Calculated properties

Q: What does PBE give for CsAu3O2 (space group P-3m1, no. 164) (remark: without LO-TO splitting)?
A: The highest zone-center phonon is 528 cm-1.

Q: What does PBEsol give for MgCdTe2 (space group P3m1, no. 156) (pressurized to 8 GPa) (remark: without LO-TO splitting)?
A: The highest zone-center phonon is 308 cm-1.

Q: What does SevenNet-l3i5 (machine-learned potential) give for SrAl2ZrO6 (space group R32, no. 155) (remark: without LO-TO splitting)?
A: The highest zone-center phonon is 752 cm-1.

Q: What does PBE+D3(BJ) give for WMoS3Se (space group P3m1, no. 156) ([0001] axis strained by -4.5%, remaining dimensions unchanged) (remark: without LO-TO splitting)?
A: The highest zone-center phonon is 467 cm-1.

Task: estimate the PET-MAD-S 1.6 (machine-learned potential) result for CdZnSeTe (space group Pmm2, no. 25) (biaxially strained by -1% in the (001) plane) (remark: without LO-TO splitting).
Answer: highest zone-center phonon 186 cm-1

Q: What does PET-MAD-S 1.6 (machine-learned potential) give for antifluorite lithia (biaxially strained by -1% in the (111) plane) (remark: without LO-TO splitting)?
A: The highest zone-center phonon is 576 cm-1.
When unstrained Li2O (antifluorite, Fm-3m) is measured, the highest zone-centre phonon is 520 cm⁻¹ (powder, Raman spectroscopy).

Q: What does r2SCAN give for K3NbO8 (space group I-42m, no. 121) (remark: without LO-TO splitting)?
A: The highest zone-center phonon is 912 cm-1.
In experiments on it, the highest zone-centre phonon is 840 cm⁻¹ (powder, room-temperature Raman).

Q: What does GFN1-xTB (tight binding) give for PbGe7 (space group Pmm2, no. 25) (remark: without LO-TO splitting)?
A: The highest zone-center phonon is 224 cm-1.

Task: estimate the PBE result for Pb2SSe (space group R-3m) (remark: without LO-TO splitting).
Answer: highest zone-center phonon 182 cm-1

Q: What does MACE-MPA-0 (machine-learned potential) give for Sn4PbGe3 (space group Pm, no. 6) (remark: without LO-TO splitting)?
A: The highest zone-center phonon is 195 cm-1.

Q: What does SevenNet-l3i5 (machine-learned potential) give for PbTi2SnSe6 (space group P4/mmm, no. 123) (remark: without LO-TO splitting)?
A: The highest zone-center phonon is 241 cm-1.

Q: What does PBEsol give for ThRh2Si2 (space group I4/mmm, no. 139) (biaxially strained by -1.2% in the (100) plane) (remark: without LO-TO splitting)?
A: The highest zone-center phonon is 436 cm-1.

Q: What does PBEsol give for InGa5As6 (space group P3m1, no. 156) (uniaxial strain ε = -2% along [0001]) (remark: without LO-TO splitting)?
A: The highest zone-center phonon is 275 cm-1.

Task: estimate the PBEsol result for CsTlI2 (space group P-3m1) (remark: without LO-TO splitting).
Answer: highest zone-center phonon 69 cm-1

Q: What does MACE-MPA-0 (machine-learned potential) give for an ultrathin sheet of tin(IV) selenide (remark: without LO-TO splitting)?
A: The highest zone-center phonon is 220 cm-1.

Task: estimate the PBEsol result for GeSn2N4 (space group R3m, no. 160) (remark: without LO-TO splitting).
Answer: highest zone-center phonon 787 cm-1